Computed values

PBEsol predicts that sodium cobalt oxide (NaCoO$_{2}$) (P4/nmm) (remark: not the ground state) has a magnetic moment per atom of 1.0 Bohr magnetons per atom. PET-MAD-S 1.6 (machine-learned potential) gives SrCaNCl (P6$_{3}$mc) an E$_{form}$ of -1.8 eV per atom. HSE06 predicts that the Rb-Cd compound RbCd$_{5}$ (P6/mmm) has a calculated band-gap energy of 0.0 eV. PET-OMat-S (machine-learned potential) gives ZrMo2SiC4 (P3m1) (-1% biaxial strain in the (10-10) plane) a frequency of the lowest Γ-point optical mode (negative values denote imaginary frequencies) of 89.55 1/cm. r2SCAN predicts that AlB2-type YSi$_{2}$ (under uniaxial strain of -0.8% in the [0001] direction) has a frequency of the lowest Γ-point optical mode (negative values denote imaginary frequencies) of 142.4 1/cm. rSCAN gives TiSn3S3Se5 (P3m1) (remark: doubtful: it includes the strain energy of another functional's geometry) an E$_{form}$ of -0.6 eV per atom. r2SCAN predicts that cesium lithium sulfide (CsLiS) (R-3m) has an electron band mass of 0.49 m_0. HSE06 gives lithium bismuth fluoride (LiBiF$_{4}$) (I4$_{1}$/amd) a calculated band-gap energy of 6.1 eV. HSE06 gives beryllium mercury lead arsenide (BeHgPb$_{2}$As$_{4}$) (I-42m) (constrained to the BeHgSn$_{2}$As$_{4}$ lattice) an electronic density of states near the Fermi level (within about 0.2 eV) of 0.045 states/eV per atom. rVV10 predicts that 3R-TaSe$_{2}$ (R3m) (at a pressure of 6 GPa) has a frequency of the lowest Γ-point optical mode (negative values denote imaginary frequencies) of 140.6 1/cm. PET-OMat-S (machine-learned potential) gives In$_{4}$Al$_{3}$Sb$_{3}$As$_{4}$ (R3m) (constrained to the In$_{4}$Ga$_{3}$Sb$_{3}$As$_{4}$ lattice) (remark: without LO-TO splitting) a highest optical phonon frequency at Γ of 340 1/cm. r2SCAN gives the Sc-Rh-Pt-In compound ScRhPtIn (I-4m2) an ab-plane electron-phonon resistivity at room temperature of 29.50 μΩ cm, a ρ$_{ph}$(300 K) along c of 3.571 μΩ cm, an electron-phonon coupling strength λ of 0.177 and an electron mean free path λ (300 K) of 18.03 nm. r2SCAN predicts that Mg$_{2}$Sb$_{2}$O$_{7}$ (C2/m) has an electron band mass of 0.37 m_0. r2SCAN predicts that the Zr-Ta-Zn compound ZrTaZn$_{4}$ (F-43m) (remark: without LO-TO splitting) has a highest optical phonon frequency at Γ of 302 1/cm. PBEsol gives the Sr-Cd-Sn compound SrCd$_{2}$Sn$_{2}$ (I4/mmm) (remark: without LO-TO splitting) a highest optical phonon frequency at Γ of 167 1/cm. OFR2 predicts that MgZn$_{3}$S$_{2}$Te$_{2}$ (R3m) has an electron band mass of 0.16 m_0. r2SCAN gives BaCa$_{2}$I$_{5}$Br (Cm) a density of 3.864 g/cc, an average nearest-neighbor distance of 3.071 Å, a unit-cell parameter a of 7.945 Å, a cell length b of 13.61 Å, a c lattice constant of 7.412 Å and a β angle of the conventional unit cell of 92.28 °. LDA gives tin germanide (SnGe$_{2}$) (P-3m1) ((0001) biaxial strain, ε = -1%) an electronic density of states near the Fermi level (within about 0.2 eV) of 0.033 states/eV per atom, an energy difference ΔE with respect to the unstrained lattice of 2.295 meV per atom and a mean in-plane stress σ$_{∥}$ (positive = tensile) of -1.474 GPa. MS0 gives KCd2InSe4 (I-42m) (remark: doubtful: it relaxed to a cell whose proportions differ from the given one's by over 8%) a V/N of 32 Å³/atom. PET-MAD-S 1.6+D3(BJ) (machine-learned potential) gives CdHg$_{5}$S$_{4}$Te$_{2}$ (P3m1) (under uniaxial strain of +3% in the [11-20] direction) a V/N of 29 Å³/atom. PET-OMAD-S (machine-learned potential) predicts that KLaSeTe (R3m) has a frequency of the lowest Γ-point optical mode (negative values denote imaginary frequencies) of 79.86 1/cm, a mean κ$_{lat}$ (T = 300 K) of 1.333 W/mK, a lattice thermal conductivity κ$_{⊥}$ (normal to c) at room temperature of 1.469 W/mK, a κ$_{L}$ along the c axis at room temperature of 1.060 W/mK and an isotropic average of the lattice thermal conductivity tensor at room temperature in the absence of isotopic disorder of 1.341 W/mK. PBEsol predicts that rock-salt InN ((110) biaxial strain, ε = -0.8%) has a V/N of 12 Å³/atom. When unstrained InN (P63mc) is measured, the volume is 15.39 Å³/atom (diffraction). MACE-MPA-0 (machine-learned potential) gives SnGe3Si6 (R3m) (+1.2% biaxial strain in the (0001) plane) (remark: without LO-TO splitting) a highest optical phonon frequency at Γ of 400 1/cm. r2SCAN gives BeCd2S3 (Cmc21) (remark: without LO-TO splitting) a highest optical phonon frequency at Γ of 525 1/cm. PET-OMat-S (machine-learned potential) gives Mg2Cu3S4Te (R3m) (+1.5% uniaxial strain along [0001]) a V/N of 21 Å³/atom. r2SCAN predicts that HfSi4C5 (P3m1) has an E$_{form}$ of -0.2 eV per atom. B3LYP+SOC predicts that HgMg$_{3}$Se$_{3}$Te (P3m1) ((11-20) biaxial strain, ε = -1.2%) has a calculated smallest direct gap of 1.255 eV, an energy difference ΔE with respect to the unstrained lattice of 1.808 meV per atom and a mean in-plane stress σ$_{∥}$ (positive = tensile) of -0.804 GPa. MACE-MPA-0 (machine-learned potential) gives lead copper oxide (PbCu$_{2}$O$_{3}$) (Cmmm) (remark: without LO-TO splitting) a highest optical phonon frequency at Γ of 501 1/cm. r2SCAN+D4 predicts that ordered Mg$_{0.2}$Zn$_{0.8}$Se (I-4m2) (remark: without LO-TO splitting) has a highest optical phonon frequency at Γ of 343 1/cm. vdW-DF2 predicts that ordered Mg$_{0.2}$Zn$_{0.8}$O (I-4m2) has an E$_{form}$ of -2.0 eV per atom. SOGGA11-X gives cadmium mercury sulfide (Cd$_{5}$HgS$_{6}$) (P31m) (constrained to the Cd$_{5}$HgSe$_{6}$ lattice) a calculated smallest direct gap of 3.179 eV. LDA predicts that niobium vanadium selenide (Nb$_{3}$VSe$_{10}$) (P1) (remark: doubtful: it includes the strain energy of another functional's geometry) has an E$_{form}$ of -0.5 eV per atom.